First-principles data

GGA-PBE gives Mn2Co2C (manganese cobalt carbide) (P4/mmm) a ΔE_f of 0.07 eV/atom. r²SCAN gives Co2V3O10 (cobalt vanadium oxide) (P-1) a largest site-resolved magnetic moment of 0.61 Bohr magnetons, a magnetization of 0.08 T, an absolute spin polarisation at the Fermi level of 95 % and an energy of the lowest non-ferromagnetic order relative to the ferromagnetic state of 63 meV per magnetic atom. r²SCAN gives Y3Ni2BC4 (I4mm) (no spin) a ΔE_f of -0.42 eV/atom. HSE predicts that LiAlC2N4 (Pnnm) has a calculated energy band gap of 4.46 eV. r²SCAN predicts that OsIr2PtSi4 (osmium iridium platinum silicide) (Pm) (non-spin-polarized) has a V/N of 14.2 Å^3/atom. r2SCAN+U predicts that NaFe2O3 (sodium iron oxide) (C2) has a V/N of 10.6 Å^3/atom. Experimentally, NaFe2O3 (P-3m1) has a volume of 10.42 Å³/atom (diffraction). r2SCAN+rVV10 predicts that tetragonal PbO has a net magnetization of 0.00 μB/atom. PBE0 predicts that CsSnBi intermetallic (Imm2) has a V/N of 43.8 Å^3/atom. r²SCAN gives CoHfF6 (cobalt hafnium fluoride) (Fm-3m) a calculated energy band gap of 1.86 eV. r2SCAN+rVV10 gives Na2In2GeSe6 (Cc) a V/N of 28.4 Å^3/atom. Measurements on it find a volume of 28.33 Å³/atom (293 K, diffraction). r²SCAN gives the (10-12) face of ScMgIn intermetallic (P3m1) a specific surface energy of 0.95 J m-2. r²SCAN predicts that KTlI2 (potassium thallium iodide) (I41/amd) has a net magnetization of 0.00 μB/atom.